Computed values

Q: What does Stillinger-Weber (force field) give for CdZn2Te3 [P31m] (remark: without LO-TO splitting)?
A: The top optical phonon is 271 cm⁻¹.

Q: What does r2SCAN give for triclinic HgCuNaGeSSe3 [P1] (on the lattice of NaCuHgSnSSe3) (remark: without LO-TO splitting)?
A: The top optical phonon is 326 cm⁻¹.

Task: estimate the PBEsol result for orthorhombic Cu2SiS3 [Cmc2_1] (-2% uniaxial strain along [100]) (remark: without LO-TO splitting).
Answer: top optical phonon 550 cm⁻¹

Task: estimate the SevenNet-0 (machine-learned potential) result for tetragonal TaW2B2 [P4/mbm] (remark: without LO-TO splitting).
Answer: top optical phonon 591 cm⁻¹

Q: What does optB88-vdW give for rhombohedral Ba2GeI6 [R-3m] (remark: without LO-TO splitting)?
A: The top optical phonon is 149 cm⁻¹.

Q: What does HISS give for cubic PtCuMnSc [F-43m] (remark: without LO-TO splitting)?
A: The top optical phonon is 248 cm⁻¹.

Task: estimate the r2SCAN result for rhombohedral Sn4Ni2Pd [R-3m] (at 12 GPa) (remark: without LO-TO splitting).
Answer: top optical phonon 258 cm⁻¹

Q: What does SevenNet-0+D3(BJ) (machine-learned potential) give for triclinic Bi3SbS4Br4 [P1] (+2.4% biaxial strain in the (100) plane, other dimensions held) (remark: without LO-TO splitting)?
A: The top optical phonon is 292 cm⁻¹.

Q: What does MACE-MPA-0 (machine-learned potential) give for tetragonal Cr3V2 [I4/mmm] (+0.5% biaxial strain in the (110) plane) (remark: without LO-TO splitting)?
A: The top optical phonon is 310 cm⁻¹.

Q: What does LDA give for rock salt gallium(III) nitride (-1% biaxial strain in the (111) plane) (remark: doubtful: the pseudopotential, basis or grid may have caused an error; without LO-TO splitting)?
A: The top optical phonon is 339 cm⁻¹.
Experimentally, unstrained GaN (F-43m) has a highest zone-centre phonon of 552 cm⁻¹.

Q: What does r2SCAN give for Ti4RuPd [P4/mmm] (-1% biaxial strain in the (001) plane) (remark: without LO-TO splitting)?
A: The top optical phonon is 334 cm⁻¹.

Q: What does r2SCAN give for trigonal Ga3PAsSb [P3m1] (remark: without LO-TO splitting)?
A: The top optical phonon is 351 cm⁻¹.

Q: What does r2SCAN give for rhombohedral BiLi2NaBr6 [R3] (remark: without LO-TO splitting)?
A: The top optical phonon is 232 cm⁻¹.

Task: estimate the PBEsol result for trigonal AlIn2Sb3 [P3m1] (remark: without LO-TO splitting).
Answer: top optical phonon 311 cm⁻¹

Task: estimate the r2SCAN result for monoclinic ordered Cs1.25K0.75S0.5Se0.5 [Cm] (+2.4% uniaxial strain along [100]) (remark: without LO-TO splitting).
Answer: top optical phonon 175 cm⁻¹

Q: What does r2SCAN+rVV10 give for WPt2S2Se4 [P3m1] (remark: without LO-TO splitting)?
A: The top optical phonon is 330 cm⁻¹.

Q: What does r2SCAN give for CoPS [Pmn21] (+1% uniaxial strain along [100]) (remark: without LO-TO splitting)?
A: The top optical phonon is 470 cm⁻¹.

Q: What does PBEsol give for orthorhombic Ag2CuTa4 [Cmmm] (remark: without LO-TO splitting)?
A: The top optical phonon is 317 cm⁻¹.

Task: estimate the PBEsol result for Ta2VC3 [P-3m1] (remark: without LO-TO splitting).
Answer: top optical phonon 679 cm⁻¹

Task: estimate the HSE06 result for moncheite (platinum ditelluride) (+2.25% shear strain between [1-100] and [11-20]) (remark: without LO-TO splitting).
Answer: top optical phonon 179 cm⁻¹

Q: What does PET-MAD-S 1.6 (machine-learned potential) give for BAl5N4P2 [P3m1] (remark: without LO-TO splitting)?
A: The top optical phonon is 834 cm⁻¹.

Q: What does PBEsol give for orthorhombic SnHfO4 [Cmmm] (remark: without LO-TO splitting)?
A: The top optical phonon is 762 cm⁻¹.

Task: estimate the PBEsol result for LN-type zinc metatitanate (+0.8% uniaxial strain along [1-100]) (remark: without LO-TO splitting).
Answer: top optical phonon 764 cm⁻¹

Task: estimate the PET-OMAD-S (machine-learned potential) result for Ag2ZnTiS2Te2 [Fmm2] (remark: without LO-TO splitting).
Answer: top optical phonon 392 cm⁻¹

Task: estimate the r2SCAN result for tetragonal CuMnSrP2 [I-4m2] (remark: not the ground state; doubtful; without LO-TO splitting).
Answer: top optical phonon 310 cm⁻¹

Task: estimate the r2SCAN result for tetragonal GaCo2Sc3 [P4/mmm] (-1.2% uniaxial strain along [001]) (remark: without LO-TO splitting).
Answer: top optical phonon 283 cm⁻¹

Task: estimate the BLYP result for cubic GaRhFeZr [F-43m] (remark: without LO-TO splitting).
Answer: top optical phonon 197 cm⁻¹

Task: estimate the HSE06 result for hexagonal Pt6TaSi4 [P-6m2] (remark: without LO-TO splitting).
Answer: top optical phonon 474 cm⁻¹

Q: What does HSE06 give for rhombohedral ordered BeS0.2Te0.8 [R3m] (remark: without LO-TO splitting)?
A: The top optical phonon is 599 cm⁻¹.

Task: estimate the HISS result for rhombohedral ordered Cd0.2Zn0.8Te [R3m] (remark: without LO-TO splitting).
Answer: top optical phonon 202 cm⁻¹

Task: estimate the PBEsol result for rhombohedral Ge3C [R-3m] (remark: without LO-TO splitting).
Answer: top optical phonon 637 cm⁻¹

Q: What does HSE06 give for η-Sn4Au [Ccce] (+1.6% uniaxial strain along [001]) (remark: without LO-TO splitting)?
A: The top optical phonon is 139 cm⁻¹.